Benchmark for NaMnSb (P4/nmm)

Density: calculated: GGA-PBEsol 4.809 g/cm³; r2SCAN+rVV10 4.56 g/cm³; HSE 4.068 g/cm³; GGA-PBE 4.59 g/cm³; r²SCAN 4.47 g/cm³ | expt.: 4.39 g/cm³ (Cu2Sb type, measured density)
Lattice constant c: calculated: HSE 7.208 Å; GGA-PBEsol 7.402 Å | expt.: 7.555 Å (neutron powder diffraction); 7.515 Å (powder, 24 K, neutron diffraction)
Lattice constant a: calculated: HSE 4.756 Å; GGA-PBEsol 4.315 Å | expt.: 4.447 Å (powder, 24 K, neutron diffraction); 4.478 Å (neutron powder diffraction)